DFT results

According to PET-OMat-S (machine-learned potential), FeCo8 (I4/mmm) (+1% uniaxial strain along [100]) has an atomic volume of 11.0 Å^3/atom.
According to r²SCAN, Ti3Ni4Ge2Si2 (#71) (biaxially strained by -2% in the (001) plane) has an atomic volume of 12.8 Å^3/atom.
At the r²SCAN level, Co6RuNi (#25) shows an atomic volume of 11.1 Å^3/atom.
At the PBEsol level, Fe2Mo (#194) (remark: doubtful) shows an atomic volume of 11.7 Å^3/atom.
According to PBEsol, Nb7Co6 (R-3m) (at 4 GPa) has an atomic volume of 13.6 Å^3/atom.
According to r²SCAN+rVV10, Mo2Ta2S5Te3 (#156) has an atomic volume of 21.3 Å^3/atom.
At the SOGGA11 level, Hf3NbCN2 (Imm2) (+1% uniaxial strain along [001]) shows an atomic volume of 13.4 Å^3/atom.
At the r²SCAN+D4 level, C18H14N2S4 (P21/c) shows an atomic volume of 11.1 Å^3/atom. Experiment gives C18H14N2S4 (P21/c) a volume of 11.28 Å³/atom (295 K, diffraction).
According to PBEsol, Fe7Co (#47) has an atomic volume of 10.9 Å^3/atom.
According to PET-OMAD-S (machine-learned potential), Ba5Ga5Si (#187) has an atomic volume of 28.7 Å^3/atom.
According to HSE06, Mn2Pt3Au3 (Pmmm) has an atomic volume of 16.0 Å^3/atom.
According to PBEsol, Fe5Al (#12) (non-spin-polarized) has an atomic volume of 10.6 Å^3/atom.
At the MACE-MPA-0+D3(BJ) (machine-learned potential) level, HgZnSeTe (#5) (P1 chemical order, 67% hetero-pairs) shows an atomic volume of 28.8 Å^3/atom.
According to PBEsol, Hg5ZnS2Te4 (#156) (remark: doubtful) has an atomic volume of 30.3 Å^3/atom.
According to PBEsol+D3(BJ), CsGeSb (#186) has an atomic volume of 33.5 Å^3/atom.
According to r²SCAN+SOC, Pd4In3 (R-3) has an atomic volume of 17.1 Å^3/atom.
According to PET-MAD-S 1.6 (machine-learned potential), Ba4Ta2O9 (P63/m) (+1.2% uniaxial strain along [1-100]) has an atomic volume of 17.8 Å^3/atom. Experimentally, unstrained Ba4Ta2O9 (P63/m) has a volume of 17.83 Å³/atom (diffraction).
At the SevenNet-l3i5 (machine-learned potential) level, Mg3Au2Zn (#65) (-2% [010] uniaxial strain) shows an atomic volume of 18.0 Å^3/atom.
According to MACE-MPA-0 (machine-learned potential), TiN (titanium nitride) (#139) has an atomic volume of 9.5 Å^3/atom. Measurements on TiN (Fm-3m) find a volume of 9.49 Å³/atom (diffraction).
According to r²SCAN, In5AlAs6 (P3m1) has an atomic volume of 27.5 Å^3/atom.
According to BLYP+D3(BJ), MgHg3S4 (#160) (biaxially strained by +0.8% in the (0001) plane) has an atomic volume of 25.9 Å^3/atom.
At the GFN1-xTB (tight binding) level, ZrMo2SnS8 (#10) (under 4 GPa pressure) shows an atomic volume of 17.2 Å^3/atom.
According to MS0, SrPdIn (#189) has an atomic volume of 24.8 Å^3/atom.
According to r²SCAN, YCu2O4 (#88) (biaxially strained by +1.5% in the (001) plane) has an atomic volume of 11.1 Å^3/atom.